First-principles data

Crystal, Space group, Case, Functional, Result, lab value
ordered Ba0.5Ca0.5TiO3, Fm-3m, -, DFT-PBEsol, unit-cell edge length a 7.820 Å; calculated density 5.127 g/cm³; average nearest-neighbor distance 2.117 Å; distance from calcium to the closest atom in its first coordination shell 2.765 Å; distance from calcium to the furthest atom in its first coordination sphere 2.765 Å, -
beta-FeB, Pnma, -1.5% biaxial strain in the (001) plane, DFT-PBE, unit-cell edge length a 5.362 Å; length of lattice vector b 2.903 Å; unit-cell parameter c 4.055 Å; calculated density 7.014 g/cm³; average nearest-neighbor distance 1.950 Å; distance from iron to the closest atom in its first coordination shell 2.120 Å, "FeB (Pnma): a = 5.51, b = 2.95, c = 4.06 Å (powder, room-temperature XRD, on the paper's own axes); unstrained FeB (orthorhombic, Pnma): density 6.7 g/cm³"
BaCu3Ga4, P4/mmm, +1% biaxial strain in the (001) plane, DFT-PBE, unit-cell edge length a 4.377 Å; unit-cell parameter c 8.181 Å; calculated density 6.431 g/cm³; average nearest-neighbor distance 2.682 Å; distance from gallium to the closest atom in its first coordination shell 2.583 Å; distance from gallium to the furthest atom in its first coordination sphere 3.095 Å, -
VInP2I2, P-6m2, +1% equibiaxial strain in (0001), PBE+D3(BJ), unit-cell edge length a 3.802 Å; unit-cell parameter c 12.27 Å; calculated density 5.207 g/cm³; average nearest-neighbor distance 2.675 Å; distance from vanadium to the closest atom in its first coordination shell 2.453 Å; distance from vanadium to the furthest atom in its first coordination sphere 2.453 Å, -
CuRhCo6Ta4, Cm, at 1.5 GPa, DFT-PBEsol, unit-cell edge length a 8.353 Å; length of lattice vector b 4.752 Å; unit-cell parameter c 7.649 Å; calculated density 13.60 g/cm³; average nearest-neighbor distance 2.464 Å; distance from tantalum to the closest atom in its first coordination shell 2.662 Å, -
PtNi3GeSi3, Pm, +1% uniaxial strain along [100], DFT-r2SCAN, unit-cell edge length a 5.324 Å; length of lattice vector b 3.416 Å; unit-cell parameter c 5.774 Å; calculated density 8.351 g/cm³; average nearest-neighbor distance 2.308 Å; distance from nickel to the closest atom in its first coordination shell 2.241 Å, -
Co21Fe2B6, Fm-3m, -, DFT-PBE, unit-cell edge length a 10.41 Å; calculated density 8.320 g/cm³; average nearest-neighbor distance 2.108 Å, -
Co6ZrGe3Si3, P-6m2, -1% equibiaxial strain in (0001), DFT-PBEsol, unit-cell edge length a 4.869 Å; unit-cell parameter c 7.649 Å; calculated density 7.897 g/cm³; average nearest-neighbor distance 2.381 Å; distance from cobalt to the closest atom in its first coordination shell 2.339 Å; distance from cobalt to the furthest atom in its first coordination sphere 2.527 Å, -
ZrGe3O8, C222, -0.5% biaxial strain in the (001) plane, DFT-PBE, unit-cell edge length a 5.370 Å; length of lattice vector b 9.659 Å; unit-cell parameter c 5.442 Å; calculated density 5.143 g/cm³; average nearest-neighbor distance 1.929 Å; distance from germanium to the closest atom in its first coordination shell 1.895 Å, -
Rb3TiF7, P4/mbm, -, DFT-PBE, unit-cell edge length a 8.300 Å; unit-cell parameter c 6.041 Å; calculated density 3.490 g/cm³; average nearest-neighbor distance 2.265 Å; distance from rubidium to the closest atom in its first coordination shell 2.827 Å; distance from rubidium to the furthest atom in its first coordination sphere 3.114 Å, "a = 8.202, c = 5.979 Å (K3SiF7 type); Rb3TiF7 (phase not stated): density 3.63 g/cm³"
ordered ZnGe0.5Si0.5N2, P2_1, -0.5% equibiaxial strain in (001), DFT (LDA), unit-cell edge length a 5.280 Å; length of lattice vector b 5.040 Å; unit-cell parameter c 6.294 Å; calculated density 5.701 g/cm³; average nearest-neighbor distance 1.827 Å; distance from nitrogen to the closest atom in its first coordination shell 1.740 Å, -
CaLi4B2O6, Pnnm, -, DFT-PBE, unit-cell edge length a 8.130 Å; length of lattice vector b 9.318 Å; unit-cell parameter c 3.505 Å; calculated density 2.319 g/cm³; average nearest-neighbor distance 1.643 Å; distance from calcium to the closest atom in its first coordination shell 2.342 Å, "a = 8.095 Å (powder, diffraction, on the paper's own axes)"